Simulation summary

Experimentally, unstrained SiO2 (P42/mnm) has a volume of 7.75 Å³/atom (diffraction).
Task: estimate the PBEsol result for stishovite (silicon(IV) oxide) (-1% axial strain in the [100] direction).
Answer: volume 8 Å³/atom

Task: estimate the PBE result for tetragonal ordered Mg0.5Zn0.5O (P-4m2, No. 115).
Answer: volume 12 Å³/atom

Task: estimate the LDA result for antiperovskite MgCNi3 (-2% (001) biaxial strain).
Answer: volume 10 Å³/atom

When Re (P63/mmc) is measured, the volume is 14.71 Å³/atom (diffraction).
Q: What does LDA give for cubic rhenium (Re) (Fm-3m, No. 225)?
A: The volume is 14 Å³/atom.